Q: What does DFT (LDA) give for ordered GaTe0.5Se0.5 [P-6m2] (+2% uniaxial deformation along [11-20], cell otherwise fixed)?
A: The calculated E_gap is 0.00 eV.
In the lab, GaTe0.5Se0.5 (alloy, monoclinic, C2/m) shows a band gap of 1.8 eV (nanostructure, photoluminescence).

Q: What does DFT (PBEsol) give for the Ni-Cu compound NiCu4 [R-3m] (+1.2% strain applied along the [0001] axis)?
A: The average volume per atom is 11.1 A^3/atom.